{"formula": "Zr2Se", "sg": "P63/mmc", "case": "+1% biaxial strain in the (11-20) plane", "measured": "unstrained Zr2Se (Pnnm): volume = 19.98 Å³/atom (diffraction)", "xc": "PBEsol", "mean atomic volume [Å^3/atom]": 21}
{"formula": "Na3CrH6", "sg": "R-3", "xc": "HSE06", "mean atomic volume [Å^3/atom]": 11}
{"formula": "CaTe", "sg": "P63/mmc", "measured": "CaTe (Fm-3m): volume = 31.93 Å³/atom (diffraction)", "xc": "PBEsol", "mean atomic volume [Å^3/atom]": 32}
{"formula": "HgHBr", "sg": "P1", "xc": "PBEsol", "mean atomic volume [Å^3/atom]": 28}
{"formula": "ScTiZn", "sg": "P4/nmm", "xc": "PBEsol", "mean atomic volume [Å^3/atom]": 18}
{"formula": "Ca4Cd", "sg": "P-1", "xc": "r2SCAN", "mean atomic volume [Å^3/atom]": 37}
{"formula": "ordered Cd0.25Zn0.75Se0.75Te0.25", "sg": "R3m", "xc": "LDA", "mean atomic volume [Å^3/atom]": 24}
{"formula": "BaZnSn", "sg": "P63/mmc", "measured": "volume = 31.37 Å³/atom (diffraction)", "xc": "r2SCAN+SOC", "mean atomic volume [Å^3/atom]": 32}
{"formula": "ordered ScAl0.5In0.5O3", "sg": "P21/c", "xc": "HSE06", "mean atomic volume [Å^3/atom]": 11}
{"formula": "CuScSe2", "sg": "I-42d", "xc": "SG4", "mean atomic volume [Å^3/atom]": 24}
{"formula": "RbHgAlF6", "sg": "P312", "xc": "r2SCAN", "mean atomic volume [Å^3/atom]": 18}
{"formula": "LaScNi2Ga2", "sg": "C2/m", "xc": "PBEsol", "mean atomic volume [Å^3/atom]": 18}
{"formula": "MnFe", "sg": "P-6m2", "xc": "PET-OMAD-S (machine-learned potential)", "mean atomic volume [Å^3/atom]": 10}
{"formula": "AgNCO", "sg": "P21/m", "case": "+1% biaxial strain in the (001) plane", "measured": "unstrained AgNCO (P21/m): volume = 14.89 Å³/atom (diffraction)", "xc": "LDA", "mean atomic volume [Å^3/atom]": 14}
{"formula": "BaAl2C2", "sg": "P-3m1", "xc": "PET-MAD-S 1.6 (machine-learned potential)", "mean atomic volume [Å^3/atom]": 15}
{"formula": "gallium orthophosphate", "sg": "I-4", "measured": "GaPO4 (P3121): volume = 12.74 Å³/atom (293 K, diffraction)", "xc": "PBEsol", "mean atomic volume [Å^3/atom]": 15}
{"formula": "ordered ZnS0.25Se0.5Te0.25", "sg": "Pmm2", "xc": "Stillinger-Weber (force field)", "mean atomic volume [Å^3/atom]": 24}
{"formula": "WZrC2", "sg": "R-3m", "xc": "PET-MAD-S 1.6 (machine-learned potential)", "mean atomic volume [Å^3/atom]": 12}
{"formula": "MgNbOsGa", "sg": "F-43m", "xc": "PET-MAD-S 1.6+D3(BJ) (machine-learned potential)", "mean atomic volume [Å^3/atom]": 15}
{"formula": "Al3GaSnAs2Se", "sg": "Cm", "xc": "r2SCAN", "mean atomic volume [Å^3/atom]": 25}
{"formula": "SnGeSi", "sg": "C2/m", "xc": "GFN1-xTB (tight binding)", "mean atomic volume [Å^3/atom]": 26}
{"formula": "Nb5Ir", "sg": "Cmmm", "xc": "MS1", "mean atomic volume [Å^3/atom]": 17}
{"formula": "Zn6S3Se2Te", "sg": "P3m1", "xc": "MACE-MPA-0 (machine-learned potential)", "mean atomic volume [Å^3/atom]": 23}
{"formula": "Li3Ti3Ir3SnSi2", "sg": "Imm2", "xc": "r2SCAN+D3(BJ)-ATM", "mean atomic volume [Å^3/atom]": 14}